Benchmark for Mo3Te2Se7Br10 (P-1)

Volume. Measurements give 30.88 Å³/atom (295 K, diffraction). Calculations give 31.01 Å³/atom with r2SCAN+rVV10.